First-principles data

Q: What does PBE+U give for KCoVO4 (space group Pnma)?
A: The cell parameter a is 6.970 Å, the unit cell dimension b is 6.216 Å and the unit cell dimension c is 9.887 Å.

Q: What does PBE give for IrPtGeSi (space group Pm, No. 6) (+1.5% biaxial strain in the (001) plane)?
A: The cell parameter a is 5.624 Å, the unit cell dimension b is 3.694 Å, the unit cell dimension c is 6.124 Å, the mass density is 12.74 g/cm^3, the average nearest-neighbor distance is 2.445 Å and the shortest center-to-vertex distance in the Si coordination polyhedron is 2.414 Å.

Task: estimate the PBEsol result for zinc-blende GaSb (space group F-43m).
Answer: cell parameter a 6.111 Å, mass density 5.572 g/cm^3 and average nearest-neighbor distance 2.646 Å
Experiment gives GaSb (F-43m) a = 6.096 Å (zincblende, 300 K) and a density of 5.614 g/cm³ (zincblende).

Task: estimate the r2SCAN result for MgZnO2 (space group R3m, No. 160).
Answer: cell parameter a 3.225 Å, unit cell dimension c 31.50 Å, mass density 4.272 g/cm^3 and average nearest-neighbor distance 1.969 Å

Q: What does r2SCAN give for Ba3HfSn2O9 (space group P4/mmm, No. 123) (-1% biaxial strain in the (001) plane)?
A: The cell parameter a is 4.109 Å, the unit cell dimension c is 12.47 Å, the mass density is 7.661 g/cm^3, the average nearest-neighbor distance is 2.229 Å, the shortest center-to-vertex distance in the Ba coordination polyhedron is 2.906 Å and the longest Ba–neighbour distance in the first coordination sphere is 2.936 Å.

Q: What does r2SCAN give for Ag2In (space group Cm, No. 8) (-1.2% biaxial strain in the (001) plane)?
A: The cell parameter a is 14.29 Å, the unit cell dimension b is 3.114 Å, the unit cell dimension c is 5.110 Å, the mass density is 9.701 g/cm^3, the average nearest-neighbor distance is 2.899 Å and the shortest center-to-vertex distance in the In coordination polyhedron is 2.893 Å.

Task: estimate the PBE result for Ta3NbC4 (space group Pmmm, No. 47).
Answer: cell parameter a 3.171 Å, unit cell dimension b 4.463 Å, unit cell dimension c 6.341 Å, mass density 12.65 g/cm^3, average nearest-neighbor distance 2.232 Å and shortest center-to-vertex distance in the Ta coordination polyhedron 2.232 Å

Task: estimate the PBEsol result for BaSrO2 (space group P4/mmm).
Answer: cell parameter a 3.790 Å, unit cell dimension c 5.354 Å, mass density 5.548 g/cm^3, average nearest-neighbor distance 2.677 Å, shortest center-to-vertex distance in the Ba coordination polyhedron 2.677 Å and longest Ba–neighbour distance in the first coordination sphere 2.680 Å

Task: estimate the PBEsol result for Cu2Mn2AsSb (space group P4mm, No. 99) (-1.2% uniaxial strain along [001]) (remark: not the ground state).
Answer: cell parameter a 3.820 Å, unit cell dimension c 6.246 Å, mass density 7.900 g/cm^3, average nearest-neighbor distance 2.541 Å, shortest center-to-vertex distance in the Mn coordination polyhedron 2.459 Å and longest Mn–neighbour distance in the first coordination sphere 2.829 Å

Q: What does PBE+U give for Rb4CoGe2O7 (space group P-1, No. 2)?
A: The cell parameter a is 6.502 Å, the unit cell dimension b is 7.352 Å and the unit cell dimension c is 7.431 Å.

Task: estimate the PBE result for AgIn2 (space group R3m, No. 160) (at 0.5 GPa).
Answer: cell parameter a 3.409 Å, unit cell dimension c 21.03 Å, mass density 7.943 g/cm^3, average nearest-neighbor distance 2.963 Å, shortest center-to-vertex distance in the In coordination polyhedron 2.961 Å and longest In–neighbour distance in the first coordination sphere 3.409 Å

Task: estimate the PBE+U result for NaBa2Mn3O6 (space group Fmmm, No. 69).
Answer: cell parameter a 8.532 Å, unit cell dimension b 11.57 Å and unit cell dimension c 14.88 Å

Task: estimate the PBE result for Ti3CN2 (space group P-3m1, No. 164) (+0.5% biaxial strain in the (11-20) plane).
Answer: cell parameter a 3.033 Å, unit cell dimension c 7.442 Å, mass density 5.162 g/cm^3, average nearest-neighbor distance 2.129 Å, shortest center-to-vertex distance in the N coordination polyhedron 2.124 Å and longest N–neighbour distance in the first coordination sphere 2.174 Å

Q: What does r²SCAN+D3(BJ) give for Te-I (-0.8% biaxial strain in the (0001) plane)?
A: The cell parameter a is 4.429 Å, the unit cell dimension c is 5.969 Å, the mass density is 6.268 g/cm^3, the average nearest-neighbor distance is 2.858 Å, the shortest center-to-vertex distance in the Te coordination polyhedron is 2.858 Å and the longest Te–neighbour distance in the first coordination sphere is 2.858 Å.
In experiments on unstrained Te (hexagonal (trigonal symmetry), P3121), the density is 6.24 g/cm³ (298 K). In experiments on unstrained Te (trigonal, P3121), a = 4.46, c = 5.95 Å.

Task: estimate the r2SCAN result for Ta3VW2N6 (space group Pmm2, No. 25) (+1.5% biaxial strain in the (001) plane).
Answer: cell parameter a 2.947 Å, unit cell dimension b 8.635 Å, unit cell dimension c 4.957 Å, mass density 13.77 g/cm^3, average nearest-neighbor distance 2.186 Å and shortest center-to-vertex distance in the N coordination polyhedron 2.176 Å

Q: What does PBE give for YInN2 (space group I41/amd, No. 141)?
A: The cell parameter a is 4.886 Å, the unit cell dimension c is 9.368 Å, the mass density is 6.883 g/cm^3 and the average nearest-neighbor distance is 2.329 Å.

Q: What does PBEsol give for W2MoO9 (space group P-3m1, No. 164) (+2.4% biaxial strain in the (11-20) plane)?
A: The cell parameter a is 5.451 Å, the unit cell dimension c is 6.742 Å, the mass density is 5.944 g/cm^3, the average nearest-neighbor distance is 1.889 Å, the shortest center-to-vertex distance in the O coordination polyhedron is 1.876 Å and the longest O–neighbour distance in the first coordination sphere is 2.005 Å.

Task: estimate the PBE result for Y3Sc2InN6 (space group P3m1) (-1% biaxial strain in the (0001) plane).
Answer: cell parameter a 3.336 Å, unit cell dimension c 16.40 Å, mass density 5.836 g/cm^3, average nearest-neighbor distance 2.345 Å, shortest center-to-vertex distance in the Y coordination polyhedron 2.376 Å and longest Y–neighbour distance in the first coordination sphere 2.416 Å

Task: estimate the r2SCAN result for SiSn (space group F-43m).
Answer: cell parameter a 6.014 Å, mass density 4.483 g/cm^3 and average nearest-neighbor distance 2.604 Å

Task: estimate the PBE+U result for SrGd2Si2Se8 (space group Cc, No. 9).
Answer: cell parameter a 16.11 Å, unit cell dimension b 9.540 Å, unit cell dimension c 10.66 Å and β (conventional cell) 120.0 deg

Q: What does r2SCAN give for PtNi2Al3 (space group Fmm2, No. 42) (+1.2% uniaxial strain along [100])?
A: The cell parameter a is 4.795 Å, the unit cell dimension b is 8.250 Å, the unit cell dimension c is 8.142 Å, the mass density is 8.113 g/cm^3, the average nearest-neighbor distance is 2.425 Å and the shortest center-to-vertex distance in the Al coordination polyhedron is 2.421 Å.

Q: What does PBEsol give for Mn2PCl (space group Cm, No. 8)?
A: The cell parameter a is 5.103 Å, the unit cell dimension b is 2.956 Å, the unit cell dimension c is 7.625 Å, the mass density is 5.090 g/cm^3, the average nearest-neighbor distance is 2.237 Å and the β (conventional cell) is 90.99 deg.

Q: What does PBEsol give for ScCd4 (space group I4/m, No. 87) (-3% uniaxial strain along [001])?
A: The cell parameter a is 6.787 Å, the unit cell dimension c is 4.422 Å, the mass density is 8.065 g/cm^3, the average nearest-neighbor distance is 2.966 Å, the shortest center-to-vertex distance in the Sc coordination polyhedron is 3.053 Å and the longest Sc–neighbour distance in the first coordination sphere is 3.148 Å.

Task: estimate the PBE result for ZnSnO3 (space group R3c) (+1% biaxial strain in the (0001) plane).
Answer: cell parameter a 5.404 Å, unit cell dimension c 14.10 Å, mass density 6.487 g/cm^3, average nearest-neighbor distance 2.043 Å, shortest center-to-vertex distance in the Sn coordination polyhedron 2.083 Å and longest Sn–neighbour distance in the first coordination sphere 2.142 Å
Measurements on unstrained ZnSnO3 (R3c) find a = 5.262, c = 14.003 Å (powder).

Task: estimate the PBEsol result for cubic Rb2SnBr6 (at 3 GPa).
Answer: cell parameter a 10.14 Å, mass density 4.897 g/cm^3, average nearest-neighbor distance 2.807 Å, shortest center-to-vertex distance in the Sn coordination polyhedron 2.585 Å, longest Sn–neighbour distance in the first coordination sphere 2.585 Å and volume change -13.00 %
In the lab, Rb2SnBr6 (J1_1 (K2PtCl6 type), Fm-3m) at ambient pressure shows a = 10.6 Å (diffraction).

Task: estimate the PBEsol result for TaIrSi (space group Pnma).
Answer: cell parameter a 6.367 Å, unit cell dimension b 3.777 Å, unit cell dimension c 7.257 Å, mass density 15.27 g/cm^3 and average nearest-neighbor distance 2.477 Å
Measurements on it find a = 6.381, b = 3.787, c = 7.268 Å (diffraction, on the paper's own axes).

Task: estimate the PBEsol result for MoP (space group P-6m2).
Answer: cell parameter a 3.209 Å, unit cell dimension c 3.173 Å, mass density 7.449 g/cm^3 and average nearest-neighbor distance 2.439 Å
Experimentally, it has a = 3.23 Å (hP2) and a density of 7.34 g/cm³.

Task: estimate the PBE result for a sheet of V2O5 (-1.2% uniaxial strain along a shortest lattice vector).
Answer: cell parameter a 3.543 Å, unit cell dimension b 11.41 Å, average nearest-neighbor distance 1.697 Å, vertical height h between the lowest and highest atoms 4.430 Å, shortest center-to-vertex distance in the O coordination polyhedron 1.578 Å and longest O–neighbour distance in the first coordination sphere 2.037 Å

Q: What does PBEsol give for a 2D slab of WMoO6?
A: The cell parameter a is 3.734 Å, the unit cell dimension b is 3.759 Å, the average nearest-neighbor distance is 1.801 Å, the vertical height h between the lowest and highest atoms is 6.349 Å, the shortest center-to-vertex distance in the W coordination polyhedron is 1.698 Å and the longest W–neighbour distance in the first coordination sphere is 1.938 Å.

Task: estimate the r2SCAN result for Cd2V2O7 (space group C2/m, No. 12) (-2.4% biaxial strain in the (001) plane).
Answer: cell parameter a 6.890 Å, unit cell dimension b 8.846 Å, unit cell dimension c 5.131 Å, mass density 4.760 g/cm^3, average nearest-neighbor distance 1.806 Å and shortest center-to-vertex distance in the O coordination polyhedron 1.704 Å
In the lab, Cd2V2O7 (C2/m) shows a = 7.088, b = 9.091, c = 4.963 Å (on the paper's own axes).

Q: What does PBEsol give for A-type Sc2O3 (+1.2% uniaxial strain along [11-20])?
A: The cell parameter a is 3.347 Å, the unit cell dimension c is 5.547 Å, the mass density is 4.211 g/cm^3, the average nearest-neighbor distance is 2.086 Å, the shortest center-to-vertex distance in the Sc coordination polyhedron is 2.026 Å and the longest Sc–neighbour distance in the first coordination sphere is 2.414 Å.
In the lab, unstrained Sc2O3 (Ia-3) shows a density of 3.86 g/cm³ (calculated theoretical (pore-free) density).

Task: estimate the PBEsol result for Ru6Ir (space group P-3m1) (at 1.5 GPa).
Answer: cell parameter a 2.690 Å, unit cell dimension c 29.84 Å, mass density 14.19 g/cm^3, average nearest-neighbor distance 2.624 Å, shortest center-to-vertex distance in the Ru coordination polyhedron 2.595 Å and longest Ru–neighbour distance in the first coordination sphere 2.690 Å